First-principles data

Calculations on TiPt2NiSi4 (Pm) (-1% biaxial strain in the (010) plane) with PET-OMat-S (machine-learned potential) yield a volume of 14.7 Å³ per atom.
Calculations on monoclinic HfMo2O8 (No. 15) (-1% biaxial strain parallel to (001)) with DFT (PBEsol) yield a volume of 12.5 Å³ per atom.
Calculations on AgAl3 (Cmmm) (+1.6% uniaxial strain along [010]) with EAM (force field) yield a volume of 16.7 Å³ per atom.
With PET-OMAD-S (machine-learned potential), we obtain for InGaPSb (No. 46) a volume of 26.8 Å³ per atom.
With MACE-MPA-0 (machine-learned potential), we obtain for Ba2ZrHfO6 (P4/mmm) a volume of 15.1 Å³ per atom.
Calculations on ZrWN2 (No. 156) with DFT (PBE) yield a volume of 11.2 Å³ per atom.
Calculations on TaNbN2 (No. 174) with PET-OMat-S (machine-learned potential) yield a volume of 11.6 Å³ per atom.
Calculations on LiPt2Sn (No. 225) with r2SCAN meta-GGA yield a volume of 15.6 Å³ per atom.
Calculations on GaBP2 (No. 156) (-0.5% biaxial strain parallel to (0001)) with PET-OMat-S (machine-learned potential) yield a volume of 15.9 Å³ per atom.
Calculations on Ru3PtNi8 (No. 12) with MACE-MPA-0 (machine-learned potential) yield a volume of 12.2 Å³ per atom.
With MACE-MPA-0 (machine-learned potential), we obtain for Ga5PAs4 (No. 82) a volume of 23.0 Å³ per atom.
Calculations on Cs2PtH6 (Fm-3m) with r2SCAN meta-GGA yield a volume of 20.1 Å³ per atom.
Calculations on In3GaSb4 (No. 160) with DFT (PBEsol) yield a volume of 33.1 Å³ per atom.
With DFT (PBE), we obtain for Ti3Co2Ni2Si5 (No. 25) (+2% biaxial strain parallel to (001)) a volume of 14.5 Å³ per atom.
With DFT-LDA, we obtain for Pb6C5Ge (No. 156) (remark: doubtful: this method may have relaxed the cell to another structure than the given one) a volume of 20.2 Å³ per atom.
Calculations on Lu2ScMg9 (P-3m1) with RPBE yield a volume of 24.7 Å³ per atom.
With MACE-MPA-0 (machine-learned potential), we obtain for Bi2InGaO6 (No. 187) a volume of 14.7 Å³ per atom.
In the lab, ThAu2 (P6/mmm) at ambient pressure shows a volume of 22.25 Å³/atom (diffraction). With LDA+U, we obtain for ThAu2 (No. 191) (under 3 GPa pressure) a volume of 21.0 Å³ per atom.
Measurements on HfCo2 (Fd-3m) at ambient pressure find a volume of 13.68 Å³/atom (diffraction). With r2SCAN meta-GGA, we obtain for HfCo2 (No. 227) (under 3 GPa pressure) a volume of 12.9 Å³ per atom.
When unstrained MgF2 (P42/mnm) is measured, the volume is 10.87 Å³/atom (diffraction). With DFT (PBEsol), we obtain for rutile MgF2 (+1% biaxial strain parallel to (001)) a volume of 11.0 Å³ per atom.
With DFT (PBE), we obtain for AuAlSbCl (No. 160) (under 1.5 GPa pressure) a volume of 24.1 Å³ per atom.
In experiments on GaN (P63mc), the volume is 11.52 Å³/atom (diffraction). With GFN1-xTB (tight binding), we obtain for GaN (No. 194) a volume of 11.3 Å³ per atom.
With DFT (PBE), we obtain for Cs2Au2I3Cl3 (Fmm2) (-3.6% uniaxial strain along [001]) a volume of 39.1 Å³ per atom.
Calculations on CdZn3S4 (P3m1) (+1% biaxial strain in the (0001) plane) with DFT (PBEsol) yield a volume of 20.8 Å³ per atom.
With r²SCAN+rVV10, we obtain for CdHgSTe (No. 156) (-2% biaxial strain parallel to (0001)) a volume of 29.4 Å³ per atom.
Experiment gives CeS (Fm-3m) a volume of 24.11 Å³/atom (diffraction). Calculations on CeS (Fm-3m) with r2SCAN meta-GGA yield a volume of 23.0 Å³ per atom.
In the lab, unstrained InGaO3 (P63/mmc) shows a volume of 11.42 Å³/atom (diffraction). With PET-OMAD-S (machine-learned potential), we obtain for InGaO3 (No. 8) (under uniaxial strain of +3% in the [010] direction) a volume of 12.2 Å³ per atom.
Calculations on LaAgV2O6 (No. 123) with DFT (PBE) yield a volume of 11.4 Å³ per atom.
With r²SCAN+D4, we obtain for Mg5ZnS6 (No. 146) a volume of 21.9 Å³ per atom.
Calculations on CdMnS2 (No. 8) with DFT-LDA yield a volume of 21.7 Å³ per atom.
Experimentally, unstrained Ag (P63/mmc) has a volume of 17.81 Å³/atom (diffraction). With rVV10, we obtain for hcp Ag (No. 194) (-0.75% biaxial strain parallel to (11-20)) a volume of 18.1 Å³ per atom.
With MACE-MPA-0 (machine-learned potential), we obtain for CaHfPd4P4 (No. 12) a volume of 16.3 Å³ per atom.